First-principles data

| Formula | Symmetry | Case | Functional | Remark | Result | measured |
|---|---|---|---|---|---|---|
| SnGeSi2O8 | P1 | Al substituting for Si (site 2 of 2), 1 in 4 | r2SCAN meta-GGA | - | substitution energy 2.72 eV | - |
| NbWMo2S8 | Pmm2 | I substituting for S (site 4 of 4), 1 in 16 | PBE+D3(BJ) | - | substitution energy 0.75 eV | - |
| AlNaSSe | R3m, #160 | - | PET-OMAD-S (machine-learned potential) | - | G_VRH 32.92 GPa; Young's modulus E in the Hill approximation 82.10 GPa; elastic stiffness c11 118.4 GPa; elastic stiffness c12 38.63 GPa; elastic stiffness c13 23.82 GPa; elastic stiffness c33 86.70 GPa | - |
| BiSb₃SeTe₅ | Cm, #8 | - | DFT (PBE) | - | lowest optical phonon frequency at Γ (imaginary shown as negative) 32.10 cm^-1 | - |
| Bi₂O₂Se(101) surface | I4/mmm, #139 | 11.2 Å film | PBE0@PBE | - | ionization energy 5.53 eV | Bi2O2Se (I4/mmm): ionisation energy 5.1 eV (n-type, valence band level) |
| ZrC | - | (001) film, about 12 Å thick, with Ta for the outermost Zr | DFT (PBE) | - | electronic density of states near the Fermi level (within about 0.2 eV) 0.163 states/eV per atom | - |
| Cs2SnBrI5 | I4mm | neutral I vacancy (site 2 of 2), 36-atom cell, from the pure elements | DFT-LDA | doubtful: it includes the strain energy of another functional's geometry | formation energy 1.05 eV | - |
| orthorhombic GeMgN₂(100) surface | - | 11.0 Å film | DFT-LDA | doubtful: it includes the strain energy of another functional's geometry | E_surf 1.96 J/m² | - |
| L12 Fe3Pd | Pm-3m | (111) surface, 4.3 Å film | revPBE | - | computed band gap 0.00 eV | - |
| Ga2SeS | P-6m2 | Br substituting for Se, 1 in 8 | PBE+D3(BJ) | - | substitution energy 0.81 eV | - |
| AsClLuTl | R3m, #160 | 2D sheet, 4 layers | r2SCAN meta-GGA | doubtful | ionization energy 5.11 eV | - |
| α-GeSe | Pnma, #62 | 2D sheet, 1 layer | rVV10 | - | cleavage energy Ecl 0.49 J/m² | - |
| CrMoO₆ | Pm, #6 | - | r2SCAN+rVV10 | - | Γ-point frequency of the computational cell's topmost phonon branch 1057 cm^-1 | - |
| GeSi2N4 | Pm | neutral N vacancy (site 3 of 8), 28-atom cell | DFT (PBEsol) | - | average outward relaxation of the first-neighbor shell around the defect -0.099 Å; displacement d_max of the most displaced host atom 0.149 Å | - |
| rock-salt CsCl | Fm-3m | - | DFT (PBEsol) | - | cell volume per atom 41.1 Å^3/atom | volume 43.24 Å³/atom (diffraction) |
| Co₃RuSi₄ | R3, #146 | neutral vacant Ru site, 32-atom cell, from the pure elements | MACE-MPA-0 (machine-learned potential) | - | formation energy 1.71 eV | - |
| HfSnPt2S8 | - | sheet | SevenNet-l3i5+D3(BJ) (machine-learned potential) | - | enthalpy of formation -0.64 eV per atom | - |
| HfVSe4 | P21/c | (001) surface, 8.9 Å film | DFT (PBEsol) | - | E_surf 0.69 J/m² | - |
| NiCu2 | - | (010) film, about 7 Å thick, with Ag for the outermost Cu | DFT (PBE) | - | WF 4.62 eV | - |
| Sb₂Te₃ | R3̄m, #166 | 2D sheet, 2 layers | PBE+D3(BJ) | - | cleavage energy Ecl 0.48 J/m² | - |
| FeNi₃ | - | (111)-cut slab, about 8 Å thick, with Co for the outermost Ni | r2SCAN meta-GGA | - | electronic density of states near the Fermi level (within about 0.2 eV) 0.657 states/eV per atom; largest local magnetic moment (spin contribution) 3.064 μB | - |
| MgCdS2 | P4/mmm | - | DFT (PBEsol) | - | lattice parameter a 3.756 Å; lattice parameter c 5.315 Å; calculated density 4.448 g/cm³; mean nearest-neighbor separation 2.656 Å; smallest interatomic separation 2.656 Å | - |
| hexagonal Co₂P | - | - | LDA (VWN) | - | electronic density of states near the Fermi level (within about 0.4 eV) 1.048 states/eV per atom; spin polarization near EF -49.58 %; largest local magnetic moment (spin contribution) 0.725 μB | - |
| Pb2SeTe | C2/m | (100) surface, 7.2 Å film | DFT (PBEsol) | - | CBM depth below vacuum 3.89 eV | - |
| L11 CuNi(101̄0) surface | R3̄m, #166 | 5.7 Å film | DFT-LDA | - | WF 5.15 eV | - |
| Ga2Al2P3As | Cm | (010) surface, 5.9 Å film | HSE06@PBE | - | CBM depth below vacuum 4.30 eV | - |
| ordered Ti₀.₅Zr₀.₅N(110) surface | P4/mmm, #123 | 6.6 Å film | optB88-vdW | doubtful: it includes the strain energy of another functional's geometry | E_surf 1.59 J/m² | - |
| MgSSeSn(112̄0) surface | R3m, #160 | 7.8 Å film | DFT (PBE) | - | CBM depth below vacuum 3.31 eV | - |
| ordered In₀.₅Al₀.₅N | P3m1, #156 | neutral vacant In site, 36-atom cell | HSE06 hybrid DFT | - | computed energy gap between occupied and unoccupied states 0.746 eV; total spin magnetic moment of the cell 3 μB; largest local magnetic moment (spin contribution) 0.541 μB | - |
| ordered In₀.₂₅Ga₀.₇₅Se | P3m1, #156 | neutral vacant Se site (site 2 of 4), 32-atom cell, from the pure elements | MACE-MPA-0+D3(BJ) (machine-learned potential) | - | formation energy 3.01 eV | - |
| ordered Mg₀.₂₅Cd₀.₇₅I₂ | - | 2D sheet | PBE+D4 | - | computed band gap 2.40 eV | - |
| Ag₃AsS₄ | P4̄3m, #215 | Ge at the As position, 1 in 4 | r2SCAN meta-GGA | - | substitution energy -0.96 eV | - |